Simulation summary

Compound & Space group & Case & Theory & Result & measured \\
\hline
NaLaVO4 & P4/nmm, No. 129 & - & r²SCAN & mass density 5.14 g cm⁻³; decomposition energy (negative if stable) 36 meV per atom; cohesive energy Ec 5.96 eV/atom & - \\
rock salt chromium mononitride & - & neutral V_N center, N-rich & r²SCAN & formation enthalpy 2.20 eV & - \\
ordered Mg0.5Zn0.5O & P3m1, No. 156 & - & HSE & calculated minimum direct energy gap 3.53 eV; mass density 4.26 g cm⁻³; decomposition energy (negative if stable) 42 meV per atom & Mg0.5Zn0.5O (alloy, P63mc): band gap = 4.5 eV (film) \\
SrCd2As2 & P-3m1, No. 164 & - & G₀W₀@r²SCAN (with r²SCAN's spin-orbit coupling added) & calculated min. direct gap (G0W0, incl. SOC) 0.91 eV; calculated G₀W₀+SOC gap difference Eg(direct) − Eg(fundamental) 0.00 eV & - \\
Zn4WN4Te & I-4, No. 82 & - & r²SCAN & calculated minimum direct energy gap 2.15 eV & - \\
ZnBe4Te5 & I-4, No. 82 & neutral V_Te center & HSE & vacancy-induced change in total magnetic moment 0.00 Bohr magnetons & - \\
CaLuHfO3N & Pnma, No. 62 & - & PBE0 & calculated energy band gap 4.75 eV & - \\
Ho2NiSn6 & Cmmm & - & r²SCAN & shear modulus of elasticity 45 GPa; elastic modulus (E) 112 GPa & - \\